When Y3Mg3Co4 (Cmmm, no. 65) is calculated with DFT (r2SCAN), the magnetic moment is 0.64 μB/atom.

When GeB2O5 (P-421m) is calculated with DFT (PBE), the magnetic moment is 0.00 μB/atom.

When PbCdOF2 (P3m1, no. 156) is calculated with DFT (r2SCAN), the magnetic moment is 0.00 μB/atom.

We ran DFT (r2SCAN) on CrBe2C2 (P63/mmc) and found that its magnetic moment is 0.00 μB/atom.

We ran vdW-DF-cx on BaMg4SnSb2 (R-3m, no. 166) and found that its magnetic moment is 0.00 μB/atom.

We ran r2SCAN+U on CrWO3F3 (P1, no. 1) and found that its magnetic moment is 0.00 μB/atom.

We ran r2SCAN+rVV10 on AgPaSe3 (Cmcm, no. 63) and found that its magnetic moment is 0.00 μB/atom.

When RuIrO4 (Cmmm, no. 65) is calculated with DFT (r2SCAN) (remark: the magnetic order is undecided), the magnetic moment is 0.00 μB/atom.

When Ti4MnSi3 (I4/mcm, no. 140) is calculated with DFT (r2SCAN), the magnetic moment is 0.00 μB/atom.

We ran DFT (r2SCAN) on Pt2ZrF8 (I422) and found that its magnetic moment is 0.00 μB/atom.

We ran DFT (PBE) on Sc2NiB6 (P2/m, no. 10) and found that its magnetic moment is 0.00 μB/atom.

We ran DFT (r2SCAN) on Ag2ZrSe3 (C2/m, no. 12) and found that its magnetic moment is 0.00 μB/atom.

We ran DFT (r2SCAN) on ZrCu4Cd (F-43m, no. 216) and found that its magnetic moment is 0.00 μB/atom.

We ran DFT (PBE) on orthorhombic BeSiN2 (Pna21, no. 33) and found that its magnetic moment is 0.00 μB/atom.

Measurements on Cu2O(SeO3) (P213) find a net moment of 0.143 μB/atom (at 2 K, by SQUID magnetometry, on a single crystal). When Cu2O(SeO3) (C2/m, no. 12) is calculated with r2SCAN+rVV10, the magnetic moment is 0.00 μB/atom.

We ran r2SCAN+U on OsV2O6 (P42/mnm, no. 136) and found that its magnetic moment is 0.00 μB/atom.

We ran DFT (PBE) on Nb4Co5Sb5 (I-4, no. 82) and found that its magnetic moment is 0.00 μB/atom.

We ran DFT (r2SCAN) on Fe3CoBe2 (Fmm2, no. 42) and found that its magnetic moment is 1.49 μB/atom.

We ran DFT (PBE) on Sc6NiSbTe (P-6, no. 174) and found that its magnetic moment is 0.15 μB/atom.

When NbV2N (C2221, no. 20) is calculated with DFT (PBEsol), the magnetic moment is 0.00 μB/atom.

When CsZnAs (P4/nmm) is calculated with r2SCAN+rVV10, the magnetic moment is 0.00 μB/atom.

We ran r2SCAN+U on γ-Pb3V2O8 and found that its magnetic moment is 0.00 μB/atom.

When RbAgBi2Se4 (R3m) is calculated with r2SCAN+rVV10, the magnetic moment is 0.00 μB/atom.

When CsTlO2 (P41212, no. 92) is calculated with r2SCAN+rVV10, the magnetic moment is 0.00 μB/atom.